DFT results

When AgLaSeTe (P2_1/c) is calculated with PBEsol+D3(BJ), the computed smallest direct gap is 0.576 eV. We ran MACE-MPA-0 (machine-learned potential) on Mo2Ru2CN3 (P3m1) (remark: without LO-TO splitting) and found that its highest zone-center phonon frequency is 520 cm⁻¹. When CdZn3O4 (Amm2) is calculated with SevenNet-l3i5 (machine-learned potential), the shear modulus (Hill average) is 26.18 GPa, the Young's modulus (Hill average) is 72.67 GPa, the Poisson's ratio (Hill average) is 0.388, the longitudinal speed of sound in a polycrystal is 5.110 km/s, the transverse speed of sound in a polycrystal is 2.186 km/s and the elastic Debye temperature is 304.4 K. When fully lithiated graphite (LiC6) (-1.5% equibiaxial strain in (0001)) is calculated with GFN1-xTB (tight binding), the lowest optical phonon at the zone centre (negative if imaginary) is 184.8 cm⁻¹. We ran GFN1-xTB (tight binding) on GaIn3N4 (Pm) (-0.75% equibiaxial strain in (001)) and found that its energy relative to the unstrained cell is 0.911 meV/atom and its mean in-plane stress, positive in tension is -1.046 GPa. When HgBa2Ca2Cu3O8 (P4/mmm) (+2.4% uniaxial strain along [100]) is calculated with r2SCAN meta-GGA, the energy relative to the unstrained cell is 3.734 meV/atom and the uniaxial stress, positive in tension is 3.480 GPa. We ran HSE06@PBE on an ultrathin sheet of MoWSe3Te (-0.75% uniaxial strain along the shortest lattice vector) and found that its computed smallest direct gap is 1.889 eV. When HgZn3SSe2Te (Pm) is calculated with PET-OMAD-S (machine-learned potential), the formation energy is -0.47 eV per atom. We ran DFT (PBE) on BiSbSeTe2 (Imm2) and found that its volume is 31.4 Å³ per atom. We ran HSE06 hybrid DFT on a sheet of PtS2 and found that its electron affinity is 4.43 eV. We ran r2SCAN meta-GGA on OsNbO4 (Cmmm) (+2% [100] uniaxial strain) and found that its mean transverse strain is -0.669 %. When WTeReS9 (P3m1) is calculated with DFT (PBEsol), the volume is 28.6 Å³ per atom. When PdPtRb4F12 (R-3m) is calculated with PET-OMat-S (machine-learned potential), the volume is 18.9 Å³ per atom. We ran DFT (PBEsol) on strontium hafnium oxide (SrHfO3) (P4/mbm) and found that its lowest optical phonon at the zone centre (negative if imaginary) is 46.18 cm⁻¹, its mean electronic relative permittivity is 4.445, its long-wavelength refractive index (mean over directions) is 2.108 and its birefringence (extraordinary less ordinary index) is 0.018. When Ni7Au (P4/mmm) is calculated with EAM (force field), the elastic constant C44 is 99.58 GPa. We ran DFT (PBE) on ZrSiO4 (Cmmm) (on the lattice of TiSiO4) (remark: without LO-TO splitting) and found that its highest zone-center phonon frequency is 958 cm⁻¹. In the lab, unstrained ZrSiO4 (zircon, tetragonal, I41/amd) shows a highest zone-centre phonon of 1008 cm⁻¹ (Raman spectroscopy).